DFT results

We ran DFT-PBEsol on AgAuIn4 (P-3m1) (2 + 2 superlattice) and found that its formation energy is -0.05 eV per atom.
When Mn5Fe (Cmmm) is calculated with DFT-PBEsol (remark: doubtful), the magnetic moment per atom is 0.04 Bohr magnetons per atom.
We ran MACE-MPA-0 (machine-learned potential) on TaTiMn4B2 (C2/m) (2 + 2 superlattice) and found that its formation energy is -0.50 eV per atom.
When TiVB2 (Amm2) ((1,1) superlattice) is calculated with r2SCAN-L, the density of electronic states g(E) within roughly 0.4 eV on either side of the Fermi level is 0.443 states/eV per atom.
We ran PBEsol+SOC on TiNbCo4 (F-43m) ((1,1) superlattice) and found that its density of electronic states g(E) within roughly 0.4 eV on either side of the Fermi level is 1.568 states/eV per atom, its largest local magnetic moment (spin contribution) is 0.401 Bohr magnetons and its max. abs. orbital moment on a single atom is 0.025 Bohr magnetons.
When LiBaCaCuO4 (Pmmm) ((1,1) superlattice) is calculated with DFT-r2SCAN (remark: doubtful), the electron effective mass is 1.58 mₑ.
When CoAgPtNiAl4 (Pmmm) ((1,1) superlattice) is calculated with rVV10, the density of electronic states g(E) within roughly 0.4 eV on either side of the Fermi level is 0.443 states/eV per atom, the spin polarisation in the vicinity of the Fermi level is -8.50 % and the largest local magnetic moment (spin contribution) is 0.448 Bohr magnetons.
When L10 NiPt (P4/mmm) is calculated with PBEsol+SOC, the calculated bandgap energy is 0.00 eV. Experiment gives Pt0.5Ni0.5 (alloy, disordered fcc, Fm-3m) a band gap of 0 eV (a metal, no gap).
We ran DFT-PBEsol on ordered Ba0.5Sr0.5C2 (Cm) ((1,1) superlattice) (remark: doubtful) and found that its direction-averaged hole mass mh (harmonic mean) is 2.721 mₑ.
We ran DFT (LDA) on CoCu3 (I4/mmm) and found that its magnetic moment per atom is 0.33 Bohr magnetons per atom.
When A15 V3Sn is calculated with SevenNet-0 (machine-learned potential), the cell volume per atom is 15.3 Å^3/atom. In experiments on V3Sn (Pm-3n), the volume is 15.44 Å³/atom (diffraction).
We ran rSCAN on IrSn2 (Fm-3m) and found that its R at 589 nm is 49.05 %, its real part of the complex refractive index at 589 nm is 2.275, its extinction coefficient κ (λ = 589 nm) is 2.671, its real part of the complex refractive index at 193 nm is 1.378 and its extinction coefficient κ (λ = 193 nm) is 2.728.
When La2MnRh2 (Immm) is calculated with DFT-PBEsol, the formation energy is -0.42 eV per atom.
When MgZnO2 (P4/mmm) (3 + 3 superlattice) is calculated with DFT-HSE06, the calculated bandgap energy is 3.59 eV. Measurements on Mg0.5Zn0.5O (alloy) find a band gap of 4.5 eV (film).
We ran HSEsol on LaNiGe2 (Cmcm) and found that its calculated bandgap energy is 0.00 eV.
When WBO4 (I-4) is calculated with rSCAN, the calculated bandgap energy is 0.00 eV.
When Cr3Mo3Si2 (R32) ((1,1) superlattice) is calculated with PET-OMat-S (machine-learned potential), the cell volume per atom is 13.2 Å^3/atom.
When InBiV2O8 (P2/c) ((2,2) superlattice) is calculated with DFT-r2SCAN (remark: doubtful: two programs disagree under PBEsol), the extinction coefficient κ (λ = 193 nm) is 1.667.
When HfPtCo2Ni2 (Imm2) (1 + 1 superlattice) is calculated with DFT-PBEsol, the mass per unit volume is 13.57 g/cm3, the average nearest-neighbor distance ⟨dNN⟩ is 2.470 Å, the unit-cell parameter a is 4.642 Å, the b is 4.758 Å, the unit-cell parameter c is 6.745 Å and the average distance d_avg from Ni to the 6 nearest atoms is 2.371 Å.
When ErPS4 (I41/amd) is calculated with DFT-HSE06, the largest local magnetic moment (spin contribution) is 2.832 Bohr magnetons.
We ran DFT-HSE06 on Mg3Cd3SeSTe4 (Cm) ((2,2) superlattice) and found that its formation energy is -0.90 eV per atom.
We ran MACE-MPA-0 (machine-learned potential) on SnPbBi2O4Cl2 (Amm2) and found that its cell volume per atom is 20.0 Å^3/atom.
We ran DFT-r2SCAN on HfZr2AlN (Cmcm) and found that its unit-cell parameter a is 3.354 Å, its b is 11.56 Å, its unit-cell parameter c is 8.885 Å, its mass per unit volume is 7.752 g/cm3, its average nearest-neighbor distance ⟨dNN⟩ is 2.384 Å and its average distance d_avg from Zr to the 2 nearest atoms is 2.261 Å.
When ordered W0.5Mo0.5PBr (P3m1) is calculated with mTASK, the calculated bandgap energy is 0.28 eV.
We ran PET-OMat-S (machine-learned potential) on PtMn2Ni2 (P4/m) (1 + 1 superlattice) and found that its compression modulus is 151 GPa.
When Y2NiRh (Pmmn) ((2,2) superlattice) is calculated with DFT-HSE06, the cell volume per atom is 21.6 Å^3/atom.
When Cr2Ru3Rh3Zn4 (Pmmm) (2 + 2 superlattice) is calculated with DFT-r2SCAN, the density of electronic states g(E) within roughly 0.4 eV on either side of the Fermi level is 0.760 states/eV per atom, the spin polarisation in the vicinity of the Fermi level is 29.67 % and the largest local magnetic moment (spin contribution) is 2.599 Bohr magnetons.
When Pb3SnS2Te2 (Cm) is calculated with DFT-r2SCAN, the formation energy is -0.49 eV per atom.
When Nb5Ru (C2/m) is calculated with DFT-r2SCAN, the average distance d_avg from Nb to the 8 nearest atoms is 2.819 Å.
When rock-salt LaN (Fm-3m) is calculated with DFT-r2SCAN, the calculated bandgap energy is 0.22 eV.
We ran PET-OMat-S+D3(BJ) (machine-learned potential) on ZnCd5S2Te4 (P3m1) and found that its cell volume per atom is 30.3 Å^3/atom.
When ordered ZrSnS2Se1.5Te0.5 (P3m1) ((2,2) superlattice) is calculated with r2SCAN+D3(BJ), the density of electronic states g(E) within roughly 0.4 eV on either side of the Fermi level is 0.172 states/eV per atom.